GeSiO4 (Pc, #7), neutral O vacancy (site 1 of 4), 24-atom cell, μi = μi(pure element); MACE-MPA-0 (machine-learned potential); ΔEf 3.65 eV
cubic PdSe2, (001)-oriented surface, 9.4 Å thick film; DFT-PBE; density of states within about 0.2 eV of the Fermi energy 0.416 states/eV per atom
wurtzite SnC; r2SCAN+SOC; calculated min. direct gap 1.349 eV
Sn3SiGe4 (P3m1, #156), Sb-for-Si substitution, 1 out of 4; DFT (r2SCAN) (remark: doubtful: it includes the strain energy of another functional's geometry); ΔE_sub 0.03 eV
ZnSiO3 (C2/m, #12), (100)-oriented surface, 5.9 Å thick film; SevenNet-0 (machine-learned potential); surface energy σ 0.62 J m⁻²
Ga2NP (P3m1), (11-20) surface, 5.3 Å film; SevenNet-l3i5 (machine-learned potential); surface energy σ 0.42 J m⁻²
GeSi3 (R3m, #160), neutral Si vacancy (next to 3 Ge and 1 Si), 52-atom supercell under +1% (0001) biaxial strain ({111} of the parent cubic lattice); HSE03; maximum atom-resolved spin moment 0.176 μ_B
BN (P-6m2, #187), 2D slab, N = 2 layers; PW91; calculated E_gap 4.47 eV; vs expt.: BN (P-6m2): optical gap 5.83 eV (film, 1 layer, UV-vis absorption)
AgIn (C2/m), (100) surface, 4.9 Å film; vdW-DF-C09; work function 4.03 eV
Sn2Si6C7Ge (P3m1, #156), P-for-C substitution (site 5 of 7), 14.3% P doping; rSCAN (remark: doubtful); density of states within about 0.4 eV of the Fermi energy 0.188 states/eV per atom
Si2CGe (R3m, #160), Sb-for-Si substitution (3-fold site), 12.5% Sb doping; TPSS; density of states within about 0.4 eV of the Fermi energy 0.206 states/eV per atom
B19 TiAu (Pmma), (110) surface, 7.3 Å film; DFT-PBE; net magnetization 0.44 Bohr magnetons per atom
cubic CdSe (F-43m, #216), (110)-oriented surface, 8.8 Å thick film; DFT-PBEsol; ionization potential 5.69 eV; vs expt.: CdSe (wurtzite, P63mc): ionisation energy 6.62 eV ((110) face, photothreshold)
ZrHf2S6 (C2/m, #12), 2D slab, 1 monolayer; HSE06@PBE; E_vac − E_CBM 4.80 eV
α-Fe, (001)-oriented surface, 14.2 Å thick film; DFT-PBE; density of states within about 0.2 eV of the Fermi energy 1.106 states/eV per atom; spin polarization ratio near the Fermi energy -2.57 %; maximum atom-resolved spin moment 2.943 μ_B
CaBaS2 (R-3m); HSE06@PBE; calculated min. direct gap 3.503 eV
Ti2N2O (Cmc21, #36), P-for-O substitution, 1 out of 6; DFT (r2SCAN); net spin magnetization integrated over the cell 1 μ_B; maximum atom-resolved spin moment 0.336 μ_B
cubic Laves phase NaAu2, neutral Na vacancy, supercell of 24 atoms, under sodium-rich conditions; DFT (LDA); ΔEf 1.66 eV
SnPb3Se4 (Pm-3m); PET-MAD-S 1.6 (machine-learned potential); Debye temperature from elastic wave velocities 187.8 K
Y2O2Te (I4/mmm, #139), (100)-oriented surface, 3.9 Å thick film; DFT-PBEsol; ⟨dNN⟩ 2.273 Å; distance between the top and bottom atomic planes of the slab 3.049 Å; minimum interatomic distance 2.073 Å
CsICl2 (R-3m, #166); MACE-MPA-0+D3(BJ) (machine-learned potential); formation energy per atom -1.45 eV/atom; vs expt.: formation enthalpy -511 kJ/mol (powder, reaction calorimetry with aqueous silver nitrate)
B2 AgSc, neutral Sc vacancy, periodic cell with 32 atoms; DFT (r2SCAN); average outward displacement of the defect's nearest neighbors 0.093 Å; max. displacement of host atoms 0.100 Å
NbHf4C5 (I4/mmm, #139), (110)-oriented surface, 9.1 Å thick film; DFT-PBEsol; surface energy σ 1.88 J m⁻²
antiperovskite Sc3AlC (Pm-3m); DFT (r2SCAN); density of states within about 0.4 eV of the Fermi energy 0.266 states/eV per atom
Y2GeSiO7 (Cm, #8), Cl-for-O substitution (site 1 of 5), 1 out of 21; DFT-PBE; ΔE_sub 3.79 eV
LiSbSe2 (Cm, #8); DFT-PBEsol (remark: doubtful: the gap is so narrow that the bands may be crossed or inverted); calculated min. direct gap 0.055 eV
beta-GaN, (110)-oriented surface, 6.4 Å thick film; vdW-DF-cx; ionization potential 5.89 eV; vs expt.: GaN (P63mc): ionisation energy 7.5 eV (p-type; sum of electron affinity and band gap)
W3Mo2 (Fmmm); PET-OMat-S (machine-learned potential); formation energy per atom 0.00 eV/atom
BiSbSeTe2 (Pm), I substituting for Te (next to 1 Bi, 2 Sb and 3 Te), 25% I; PBE+D3(BJ); unit-cell parameter a 7.509 Å; b 4.331 Å; lattice parameter c 10.14 Å; average of the 6 shortest interatomic distances from the doping site 3.445 Å; change in cell volume per atom 3.684 %
rocksalt YN (Fm-3m, #225); DFT-PBE; longitudinal sound speed in the polycrystalline material 7.440 km/s; transverse wave speed cT in a polycrystalline solid 4.570 km/s; Debye temperature from elastic wave velocities 612.3 K
MoNbTe4 (P-6m2, #187), neutral Nb vacancy, 24-atom cell, μi = μi(pure element); rev-vdW-DF2; ΔEf 2.27 eV
Ga4PAs3 (Cm, #8), (010)-oriented surface, 8.0 Å thick film; MS2 (remark: doubtful: it includes the strain energy of another functional's geometry); surface energy σ 0.72 J m⁻²